Crystal; Symmetry; Case; experiment; Theory; Calculated band gap [eV]
BaAs2Sb; No. 12; -; -; DFT-HSE06; 0.69
LaCuAuGe2; No. 22; -; -; DFT-HSE06; 0.00
LaTi2Si4; No. 139; lattice fixed to that of LaTi2Ga4; -; HISS; 0.00
CaScNi2Al4; No. 38; -; -; WC; 0.00
Ba2Mg3Ge; No. 166; -; -; DFT-HSE06; 0.00
barium carbonate; No. 155; -; -; DFT-HSE06; 5.98
SnPbGe3Si3; No. 6; under biaxial strain of +1.6% in the (001) plane, other dimensions fixed; -; DFT-HSE06; 0.18
Hf4NiSi; I422; -; -; DFT-r2SCAN; 0.00
Na3TeF; No. 221; uniaxial [111] strain of +3.6%, laterally clamped; -; DFT (LDA); 1.80
kesterite Cu2ZnGeS4; I-4; -1.5% biaxial strain in the (110) plane; unstrained Cu2ZnGeS4 (I-4): band gap 2.11 eV (10 K, optical transmission); PBE0-1/3; 3.44
ordered Ti2BiSb2.5As0.5; No. 38; under biaxial strain of +2.4% in the (010) plane, other dimensions fixed; -; DFT-r2SCAN; 0.00
dihafnium silicide; No. 140; uniaxial [110] strain of +2%, laterally clamped; -; DFT-HSE06; 0.00
ordered Zn0.5Hg0.5Se0.25Te0.75; No. 156; (10-10) biaxial strain, ε = -1.6%; -; HISS; 0.66
cuprite (dicopper oxide); -; under biaxial strain of +3% in the (110) plane, other dimensions fixed; unstrained Cu2O (Pn-3m): band gap 2.1 eV (direct); DFT-HSE06; 1.87
caesium bismuth bromide; No. 164; -; optical gap 2.66 eV (powder, diffuse reflectance); GW (G₀W₀@r2SCAN); 4.21
AlScO3; No. 11; -; -; RS-DDH; 7.21